DFT results

At the MACE-MPA-0 (machine-learned potential) level, W3VSi8 (space group Cmmm) (remark: without LO-TO splitting) shows a highest phonon wavenumber at q = 0 (without LO–TO splitting) of 400 cm-1.

According to vdW-DF, perovskite yttrium orthochromite (uniaxial [100] strain of -0.8%) (remark: not the ground state) has a hole effective mass (harmonic mean over directions) of 2.429 m_e and a largest local spin magnetic moment μ_spin of 2.736 μB. When YCrO3 (Pnma) is measured, the ordered moment is 2.45 μB (for Cr, at 12 K, by neutron diffraction, on a powder).

At the DFT-PBEsol level, Ta2O5 (space group Pbam) shows an electron effective mass of 0.69 m_e.

According to TASK, trisodium hexafluoroaluminate (Na3AlF6) (space group I4/mmm) has an electron effective mass of 0.68 m_e.

At the PET-OMat-S (machine-learned potential) level, Cu4In3Sn3 (space group P3m1) shows a V/N of 20.9 Å³/atom.

At the r2SCAN+D3(BJ) level, C22H18N4O6S2 (space group P2_1/c) (remark: doubtful) shows an electron effective mass of 5.28 m_e.

At the hybrid DFT (HSE06) level, Li2Ta2SeTe3 (space group P3m1) (at 4 GPa) shows a (V − V_0)/V_0 of -5.590 %.

At the DFT-PBEsol level, InCuFe2Se4 (space group I-42m) shows a magnetic moment per atom of 0.00 Bohr magnetons per atom.

According to DFT-PBEsol, WMoCo (space group Imm2) has a formation energy of 0.27 eV/atom.

At the rev-vdW-DF2 level, ordered HfS0.5Te1.5 (space group C2/m) ((100)-plane biaxial strain: +3%, cell clamped out of plane) shows a density of states within about 0.4 eV of the Fermi energy of 0.231 states/eV per atom, a strain-induced change in total energy of 14.08 meV/atom and an average in-plane normal stress (+ tensile, − compressive) of 2.505 GPa.

According to SevenNet-l3i5 (machine-learned potential), Lu2NO (space group Imma) has a polycrystalline shear modulus in the Voigt-Reuss-Hill approximation of 95.10 GPa, a polycrystalline Young's modulus (Hill) of 241.8 GPa, a highest Gamma-point phonon wavenumber of the calculated cell of 456.1 cm-1, an energy difference ΔE with respect to the R-3m ordered configuration of 15.79 meV/atom, an isotropic Poisson ratio (VRH) of 0.271 and a longitudinal wave speed c_L in a polycrystal of 4.986 km/s.

According to DFT (LDA), silver antimony ditelluride (AgSbTe2) (space group Cmmm) (remark: doubtful: it includes the strain energy of another functional's geometry) has a total energy with respect to the Amm2 structure of 12.26 meV/atom.

According to DFT-PBEsol, CuAg3Hg2Si2S8 (space group P1) (at 1.5 GPa) has a hole effective mass (harmonic mean over directions) of 0.505 m_e.

At the PET-OMAD-S (machine-learned potential) level, LaAgTiO4 (space group P4/nmm) (at 3 GPa) shows a V/N of 12.9 Å³/atom. When LaAgTiO4 (P4/nmm) at ambient pressure is measured, the volume is 13.31 Å³/atom (diffraction).

According to MACE-MPA-0 (machine-learned potential), CdPtAu6 (space group I4/mmm) has a formation energy of -0.08 eV/atom.

According to OFR2, Mo3Rh4Ir (space group Cmm2) has a density of states within about 0.2 eV of the Fermi energy of 0.945 states/eV per atom.

According to DFT (LDA), Pb (space group Im-3m) (remark: doubtful: the cell is unstable against strain in DFT) has a stiffness matrix element C11 of 36.96 GPa, a stiffness matrix element C12 of 58.31 GPa and a stiffness matrix element C44 of 20.23 GPa.

At the r2SCAN+D3(BJ) level, SnMo3SSe7 (space group Pm) (at the lattice parameters of VMo3SSe7) shows an average distance from each atom to its closest neighbor of 2.500 angstrom and a Sn-site bond length averaged over the 6 nearest neighbours of 2.643 angstrom.

At the DFT (r2SCAN) level, Mg2SnGeP4 (space group I-4) shows a V/N of 23.4 Å³/atom.

At the DFT-PBEsol level, V4WC4P (space group R-3m) shows a formation energy of -0.44 eV/atom.

According to DFT (LDA), trimanganese dinitride (Mn3N2) (space group I4/mmm) (uniaxial [001] strain of +3%) (remark: not the ground state) has a density of states within about 0.2 eV of the Fermi energy of 0.739 states/eV per atom, a spin polarisation in the vicinity of the Fermi level of -29.83 % and a largest local spin magnetic moment μ_spin of 2.785 μB. When unstrained Mn3N2 (I4/mmm) is measured, the ordered moment is 3.4 μB (for Mn, 11 K, neutron powder diffraction).

At the hybrid DFT (HSE06) level, Y2W (space group I4/mmm) (at 2 GPa) (remark: without LO-TO splitting) shows a highest phonon wavenumber at q = 0 (without LO–TO splitting) of 186 cm-1.

At the hybrid DFT (HSE06) level, CaGeO3 wollastonite (space group P-1) (+1.6% biaxial strain in the (001) plane) shows a calculated lowest direct band-gap energy E_dir of 5.369 eV.

According to PBE0-1/3, C4H7BrINTe2 (space group Cc) (uniaxial [001] strain of +2%) has a calculated band gap E_g of 4.04 eV.